Simulation summary

Formula	Space group	System	Theory	Result	measured
MoTaC2	P63/mmc	-	HSE06	electronic density of states near the Fermi level (within about 0.2 eV) 0.339 states/eV per atom	-
MgRhNi<sub>2</sub>C	P4/mmm	on the lattice of MgCoNi2C	LDA	electronic density of states near the Fermi level (within about 0.2 eV) 0.440 states/eV per atom; maximum local spin moment 0.000 μB	-
TaRh	Cmcm	-	HSE06	electronic density of states near the Fermi level (within about 0.2 eV) 0.504 states/eV per atom; mean Fermi speed 4.805 10⁵ m/s	-
V<sub>2</sub>O<sub>3</sub>	Immm	-	r²SCAN	electronic density of states near the Fermi level (within about 0.2 eV) 0.455 states/eV per atom; ħω_p (directional average) 2.760 eV; bulk resistivity × MFP, directional mean 16.60 10⁻¹⁶ Ω m²	V2O3 (R-3c): plasma energy 1.34 eV (in the basal plane, with a mid-infrared band fitted separately, at 200 K, from reflectance in the basal plane, on a single crystal)